{"compound": "Na2HgSnCl6", "space_group": "R3", "method": "DFT (LDA)", "calculated lowest direct band-gap energy E_dir [eV]": 1.990}
{"compound": "ZrMo2S8", "space_group": "P-3m1", "method": "rVV10", "calculated lowest direct band-gap energy E_dir [eV]": 0.632}
{"compound": "LiSr2NSe", "space_group": "No. 123", "method": "CAM-B3LYP", "calculated lowest direct band-gap energy E_dir [eV]": 4.131, "median photon energy hν for optical transitions [eV]": 9.324}
{"compound": "Mg3Al2O6", "space_group": "No. 160", "method": "GW (G0W0 from HSE06)", "calculated lowest direct band-gap energy E_dir [eV]": 6.562}
{"compound": "Zr2TiSiO8", "space_group": "No. 44", "system": "on the lattice of Zr2TiGeO8", "method": "DFT-HSE06", "calculated lowest direct band-gap energy E_dir [eV]": 3.935}
{"compound": "Mg2Zn3S4Se", "space_group": "R3m", "system": "on the lattice of Mg2Cd3S4Se", "method": "DFT-PBEsol", "calculated lowest direct band-gap energy E_dir [eV]": 1.239}
{"compound": "Mg2Hg2SSe3", "space_group": "P3m1", "method": "HISS", "calculated lowest direct band-gap energy E_dir [eV]": 1.345}
{"compound": "B7NAs6", "space_group": "No. 119", "method": "evGW@r2SCAN", "calculated lowest direct band-gap energy E_dir [eV]": 1.079}
{"compound": "Zr4Fe2Pd2Bi3Sb", "space_group": "C2", "system": "on the lattice of Zr4Fe2Ni2Bi3Sb", "method": "DFT-HSE06", "calculated lowest direct band-gap energy E_dir [eV]": 1.463}
{"compound": "YSc5AlN7", "space_group": "No. 160", "system": "-3% uniaxial strain along [1-100]", "method": "r2SCANh", "calculated lowest direct band-gap energy E_dir [eV]": 1.827, "energy difference ΔE with respect to the unstrained lattice [meV per atom]": 12.34, "uniaxial stress (+ tensile, − compressive) [GPa]": -11.82}
{"compound": "Sc3GaInN5", "space_group": "No. 44", "method": "DFT-r2SCAN", "calculated lowest direct band-gap energy E_dir [eV]": 1.528}
{"compound": "defect stannite ZnGa2Se4", "space_group": "I-42m", "method": "DFT-HSE06", "calculated lowest direct band-gap energy E_dir [eV]": 2.119, "observed": "band gap 2.32 eV (defective stannite, single crystal, 298 K, optical absorption)"}
{"compound": "Na2HgSiS4", "space_group": "I-42m", "method": "WC", "calculated lowest direct band-gap energy E_dir [eV]": 1.782}
{"compound": "Mg3PCl3", "space_group": "No. 6", "method": "DFT-HSE06", "calculated lowest direct band-gap energy E_dir [eV]": 2.867}
{"compound": "CdI2-type SiS2", "space_group": "P-3m1", "system": "+3% biaxial strain in the (0001) plane", "method": "DSH", "calculated lowest direct band-gap energy E_dir [eV]": 3.194}
{"compound": "GaAl2As2Sb", "space_group": "No. 119", "system": "at 6 GPa", "method": "DFT-HSE06", "calculated lowest direct band-gap energy E_dir [eV]": 1.925}